DFT results

SiAsS in P-1 (+1.2% uniaxial strain along [100]) was studied in r2SCAN+D3(BJ) (remark: without LO-TO splitting), where its highest zone-center phonon frequency equals 543 cm-1. Ti2NiAl3 in R-3m was studied in DFT-HSE06 (remark: without LO-TO splitting), where its highest zone-center phonon frequency equals 539 cm-1. Within DFT-r2SCAN, Hf3Si2 in P4/mbm (-0.5% isotropic strain within the (001) plane) (remark: without LO-TO splitting) is found to have a highest zone-center phonon frequency of 426 cm-1. Within DFT-PBEsol, Cs2ThPbSeS3 in Pm (remark: without LO-TO splitting) is found to have a highest zone-center phonon frequency of 271 cm-1. L12 Ni3Mn in Pm-3m (+2% uniaxial deformation along [001]) was studied in PET-OMat-S (machine-learned potential) (remark: without LO-TO splitting), where its highest zone-center phonon frequency equals 286 cm-1. Within DFT-HSE06, InLa7 in Fm-3m (+3% uniaxial deformation along [110]) (remark: without LO-TO splitting) is found to have a highest zone-center phonon frequency of 91 cm-1. Zn2MgGe3 in Cmmm was studied in DFT-r2SCAN (remark: without LO-TO splitting), where its highest zone-center phonon frequency equals 218 cm-1. MnFeO3 in R-3 was studied in DFT-PBEsol (remark: without LO-TO splitting), where its highest zone-center phonon frequency equals 609 cm-1. ordered K0.5Na0.5Mg0.25Zn0.75P in Fmm2 (+2% uniaxial deformation along [100]) was studied in DFT-r2SCAN (remark: without LO-TO splitting), where its highest zone-center phonon frequency equals 340 cm-1. Within DFT-PBEsol, Zn3Au2Nb in P4/mmm (remark: without LO-TO splitting) is found to have a highest zone-center phonon frequency of 217 cm-1. Within DFT-r2SCAN, PdNiGe in P4/nmm (-0.75% biaxial strain in the (110) plane) (remark: without LO-TO splitting) is found to have a highest zone-center phonon frequency of 301 cm-1. V5Ti in C2/m was studied in MACE-MPA-0 (machine-learned potential) (remark: without LO-TO splitting), where its highest zone-center phonon frequency equals 251 cm-1. GaCo4Ti in F-43m was studied in SevenNet-0 (machine-learned potential) (remark: without LO-TO splitting), where its highest zone-center phonon frequency equals 395 cm-1. PdLaAs in I4_1md was studied in DFT-HSE06 (remark: without LO-TO splitting), where its highest zone-center phonon frequency equals 232 cm-1. ordered Hg0.8Zn0.2Se0.4Te0.6 in R3m (-1% isotropic strain within the (11-20) plane) was studied in DFT-r2SCAN (remark: without LO-TO splitting), where its highest zone-center phonon frequency equals 183 cm-1. AuBa2As in R3m was studied in DFT-r2SCAN (remark: without LO-TO splitting), where its highest zone-center phonon frequency equals 137 cm-1. Within DFT-r2SCAN, ScBrI2 in P2_1/m (remark: without LO-TO splitting) is found to have a highest zone-center phonon frequency of 256 cm-1. Within DFT-PBEsol, ordered Na0.5Li0.5BeP in P-3m1 (remark: without LO-TO splitting) is found to have a highest zone-center phonon frequency of 674 cm-1. AlZrSr2O6 in Fm-3m was studied in DFT-PBEsol (remark: without LO-TO splitting), where its highest zone-center phonon frequency equals 789 cm-1. Within PET-OMAD-S (machine-learned potential), GaCd2CuS4 in I-4 (lattice parameters set to CuHg2GaS4 values) (remark: without LO-TO splitting) is found to have a highest zone-center phonon frequency of 331 cm-1. cubic trivanadium silicide was studied in DFT-PBEsol (remark: doubtful: the cell's symmetry or starting geometry may have kept it from a lower structure; without LO-TO splitting), where its highest zone-center phonon frequency equals 353 cm-1. ordered In0.25Ga0.75As0.25Sb0.75 in P3m1 was studied in DFT-PBEsol (remark: without LO-TO splitting), where its highest zone-center phonon frequency equals 242 cm-1. stannic sulfide in Pnnm (lattice parameters set to PbS2 values) was studied in optB88-vdW (remark: without LO-TO splitting), where its highest zone-center phonon frequency equals 432 cm-1. Measurements on unstrained SnS2 (P-3m1) find a highest zone-centre phonon of 339 cm⁻¹ (single crystal, room-temperature far-infrared reflectivity). Within DFT-r2SCAN, rock salt silver monochloride (+0.8% uniaxial deformation along [111]) (remark: without LO-TO splitting) is found to have a highest zone-center phonon frequency of 117 cm-1. Measurements on unstrained AgCl (Fm-3m) find a highest zone-centre phonon of 105 cm⁻¹ (290 K, far-infrared reflection). ordered Hg0.2Zn0.8Se0.4Te0.6 in R3m was studied in DFT-HSE06 (remark: without LO-TO splitting), where its highest zone-center phonon frequency equals 227 cm-1. ordered YSc0.5In0.5N2 in P4/mmm was studied in DFT-PBEsol (remark: without LO-TO splitting), where its highest zone-center phonon frequency equals 491 cm-1. Lu4Se5S in P-1 was studied in DFT-PBEsol (remark: without LO-TO splitting), where its highest zone-center phonon frequency equals 271 cm-1. AgPdYGe2 in I-4m2 was studied in MACE-MPA-0 (machine-learned potential) (remark: without LO-TO splitting), where its highest zone-center phonon frequency equals 246 cm-1. Within DFT (LDA), Sc2Co3Ga in R-3m (remark: without LO-TO splitting) is found to have a highest zone-center phonon frequency of 370 cm-1. Within PET-OMat-S (machine-learned potential), Hg3SSe2 in I-4m2 (remark: without LO-TO splitting) is found to have a highest zone-center phonon frequency of 210 cm-1. Within DFT-PBEsol, ordered Mg0.2Zn0.8S0.6Te0.4 in R3m (remark: without LO-TO splitting) is found to have a highest zone-center phonon frequency of 334 cm-1. stranskiite (Zn2CuAs2O8) was studied in MACE-MPA-0 (machine-learned potential) (remark: without LO-TO splitting), where its highest zone-center phonon frequency equals 821 cm-1.